Computed values

As$_2$GeMn$_3$Zn$_3$ (space group Amm2, no. 38); r2SCAN meta-GGA; formation energy: 0.0 eV/atom
Cu11O6 (space group C2/m); r2SCAN meta-GGA; formation energy: -0.5 eV/atom
B$_3$N$_6$NaSr$_4$ (space group Im$\bar{3}$m, no. 229); r2SCAN meta-GGA; formation energy: -1.3 eV/atom
Co$_2$RbS$_4$Ta (space group Cm, no. 8); r²SCAN+rVV10; formation energy: -0.9 eV/atom
F$_4$RbU (space group Pnma, no. 62); r2SCAN meta-GGA; formation energy: -3.7 eV/atom
AgCl$_3$V (space group R$\bar{3}$, no. 148); r²SCAN+U; formation energy: -1.2 eV/atom
Sr(OH)$_2$·2H$_2$O (space group Fmm2, no. 42); r²SCAN+rVV10; formation energy: -1.4 eV/atom
Cl$_4$O$_4$OsTh (space group F$\bar{4}$3m, no. 216); r²SCAN+rVV10; formation energy: -1.6 eV/atom
GaO$_8$ScTa$_2$ (space group P$\bar{4}$m2, no. 115); HSE06 hybrid DFT; formation energy: -2.9 eV/atom
F$_7$MgRh (space group Imma, no. 74); r2SCAN meta-GGA; formation energy: -2.3 eV/atom
Br$_2$CaClCs (space group Pnma, no. 62); DFT (PBE); formation energy: -2.1 eV/atom
K6MnTe4 (space group P63mc); r²SCAN+rVV10; formation energy: -1.2 eV/atom
Cs4AuI3 (space group Pm-3m); DFT (PBE); formation energy: -1.3 eV/atom
Cl$_6$Li$_3$Y (space group P$\bar{3}$1m, no. 162); r2SCAN meta-GGA; formation energy: -2.2 eV/atom
Cs2CdS2 (space group Ibam); r2SCAN meta-GGA; formation energy: -1.2 eV/atom
Ga$_2$S$_2$Se (space group Cc, no. 9); HSEsol; formation energy: -0.8 eV/atom
F$_2$Fe (space group Cm, no. 8); DFT (PBE); formation energy: -1.8 eV/atom; vs experiment: F2Fe (rutile, P42/mnm): formation enthalpy = -168 kcal/mol, or -2.43 eV/atom
As$_2$S$_5$Zr (space group C2, no. 5), no spin; vdW-DF-cx; formation energy: -0.7 eV/atom
InNaSn$_3$ (space group P2/m, no. 10); r2SCAN meta-GGA; formation energy: -0.1 eV/atom
RhVCl6 (space group Fdd2); DFT (PBE); formation energy: -1.0 eV/atom
AsCoTe (space group Pmn2$_1$, no. 31); r2SCAN meta-GGA; formation energy: -0.2 eV/atom
Ba$_2$O$_6$SrW (space group C2, no. 5); HSEsol; formation energy: -2.6 eV/atom
Ag$_2$EuSi$_2$ (space group I4/mmm, no. 139); DFT (PBE); formation energy: -0.4 eV/atom
SiSn$_2$Y$_3$ (space group Cmcm, no. 63); r2SCAN meta-GGA; formation energy: -0.8 eV/atom
ordered Sn$_{0.5}$Si$_{0.5}$O$_2$ (space group I4$_1$/amd, no. 141); r2SCAN meta-GGA; formation energy: -2.3 eV/atom
Al2(HPO4)(H2PO4)(PO4) (space group P1); r2SCAN meta-GGA; formation energy: -2.3 eV/atom
Cs2CdGeTe4 (space group I-42m); r2SCAN meta-GGA; formation energy: -0.8 eV/atom
Al$_2$U (space group Fd$\bar{3}$m, no. 227); r2SCAN meta-GGA; formation energy: -0.3 eV/atom; vs experiment: formation enthalpy = -23.6 kcal/mol (298 K)
stibnite Sb2S3 (space group Pnma); r²SCAN+D4; formation energy: -0.3 eV/atom; vs experiment: formation enthalpy = -151.7 kJ/mol, or -0.3145 eV/atom (298 K, EMF of concentration cells)
F$_4$Na$_5$O$_2$Sc (space group P$\bar{3}$m1, no. 164); r2SCAN meta-GGA; formation energy: -3.0 eV/atom
B$_6$CeCr$_2$ (space group Immm, no. 71); DFT (PBE); formation energy: -0.6 eV/atom
GaLaNi$_4$ (space group Cmmm, no. 65); r2SCAN meta-GGA; formation energy: -0.4 eV/atom